Formula; Symmetry; Case; Functional; Remark; Result; expt.
triclinic Na4SnO4; No. 2; -; DFT (PBE); -; theoretical VBM–CBM gap 2.09 eV; -
trigonal ordered Cd0.5Zn0.5S0.5Se0.5; No. 156; -; GLLB-SC; -; me* 0.14 m0; -
cubic NbP; No. 225; -; DFT (PBEsol); -; theoretical VBM–CBM gap 0.00 eV; NbP (non-centrosymmetric tetragonal, I41md): band gap = 0 eV (metallic, no gap)
orthorhombic CoNi4Si10; No. 71; -; DFT (PBE); -; formation energy -0.35 eV per atom; -
Zr2CO; R-3m; -; SevenNet-l3i5 (machine-learned potential); -; lowest optical-branch frequency at the BZ center (negative for an imaginary mode) 146.0 cm⁻¹; -
L10 NiCu; No. 123; -; DFT-LDA; -; mean atomic volume 10.4 Å³ per atom; -
monoclinic ordered PbS0.5Se0.5; No. 10; +2% biaxial (010) strain at constant perpendicular cell length; PET-MAD-S 1.6 (machine-learned potential); without LO-TO splitting; maximum zone-center phonon frequency (no LO-TO splitting) 191 cm⁻¹; -
monoclinic Sr2CP2Cl2; No. 12; -3% biaxial (001) strain at constant perpendicular cell length; DFT (PBE); without LO-TO splitting; maximum zone-center phonon frequency (no LO-TO splitting) 1296 cm⁻¹; -
Ca4GeN4; P21/c; +3% biaxial strain in the (010) plane; DFT (PBEsol); -; mean atomic volume 15.8 Å³ per atom; -
rhombohedral TiWCN; No. 160; -; PET-OMAD-S (machine-learned potential); -; mean atomic volume 9.9 Å³ per atom; -
monoclinic ordered GaP0.75As0.25; No. 8; +1.5% strain applied along the [010] axis; DFT (PBE); -; "a 13.03 Å; unit-cell parameter b 3.995 Å; unit-cell edge length c 6.783 Å; crystal density 4.272 g/cm^3; average nearest-neighbor distance ⟨dNN⟩ 2.394 Å; distance from phosphorus to the closest atom in its first coordination shell 2.373 Å"; -
cubic perovskite AlBiO3; -; pressure: 5 GPa; AM05; -; mean atomic volume 10.3 Å³ per atom; -
SiSn; R3m; -; DFT (PBE); -; me* 0.02 m0; -
rhombohedral ordered Cd0.5Zn0.5TiO3; No. 146; (0001)-plane biaxial strain: -1%; DFT (PBEsol); doubtful; orientationally averaged effective hole mass (harmonic average) 1.601 m0; -
hexagonal TaWSe4; No. 187; -2% strain applied along the [11-20] axis; PBE+D3(BJ); -; "DOS near EF (about ±0.2 eV) 0.440 states/eV per atom; strain energy per atom 4.561 meV atom⁻¹; uniaxial stress (+ tensile, − compressive) -3.549 GPa"; -
trigonal ordered W0.5Mo0.5Se1.5Te0.5; No. 156; uniaxial ε_[1-100] = -2.25%, ε⊥ = 0; GLLB-SC; -; theoretical direct band gap 1.370 eV; -